Computed values

## alpha-PbO2-type O2Sn, +5.4% shear, axes [010] and [100]
PBEsol results
remark: doubtful
ε_s: 13.4
experiment: unstrained O2Sn (P42/mnm): static permittivity = 13 (298 K)

## AlB2GaInN5 (space group No. 8), -2.4% (001) biaxial strain, out-of-plane dimension fixed
PBEsol results
ε_s: 11.9

## CuAgGa2Br8 (space group C2)
r²SCAN+D3(BJ) results
ε_s: 5.3

## Nb2O6Sn (space group No. 15)
r2SCAN results
ε_s: 105.9

## titanite-type CaO5Si2 (space group No. 15)
PBEsol results
ε_s: 10.2

## layered LiNbO2
PBEsol results
ε_s: 14.9

## wolframite InO4Ta (space group No. 13), +2.25% shear, axes [100] and [010]
r2SCAN results
ε_s: 17.0

## NaGaH4 (space group Cmcm)
PBEsol results
ε_s: 7.1

## H6HfK2 (space group No. 189), +0.5% equibiaxial strain in (0001)
PBEsol results
ε_s: 7.2

## AcCsOSe (space group No. 160)
r2SCAN results
ε_s: 12.7

## CdF6MgRb2 (space group No. 225), +2.25% (001) biaxial strain, out-of-plane dimension fixed
r2SCAN results
ε_s: 7.9

## Na8OSe3 (space group No. 221)
PBEsol results
ε_s: 9.9

## Sb2GeO5 (space group Cmc21)
r2SCAN results
ε_s: 24.6

## Cd2SnSiP4 (space group I-4), +2.4% biaxial strain in the (110) plane, other dimensions held
r2SCAN results
remark: doubtful
ε_s: 13.8

## B2KO6Ta (space group No. 148)
r2SCAN results
ε_s: 10.0

## wolframite-type MgO4W (space group No. 13)
PBEsol results
ε_s: 13.8
experiment: static permittivity = 18 (298 K, component eps11, 5-500 kHz)

## Mg3AsBr3 (space group Pm)
r2SCAN results
ε_s: 6.1

## CaO
LDA results
ε_s: 14.9
experiment: static permittivity = 11.1 (infrared dielectric response)

## AgNa2O4P (space group No. 121)
PBEsol results
ε_s: 6.1

## GaGeKSSe3 (space group No. 1)
PBEsol results
ε_s: 8.7

## CCsFO3Sr (space group No. 187)
r2SCAN results
ε_s: 6.6

## CaNiF6 (space group R-3), +1.5% uniaxial strain along [1-100]
PBEsol results
ε_s: 6.1

## Br4HfI2Rb2 (space group No. 12), uniaxial [010] strain of -2.4%
PBEsol results
ε_s: 7.9

## CsRbNaAlH6 (space group F-43m), -1% biaxial strain in the (001) plane
PBEsol results
ε_s: 8.5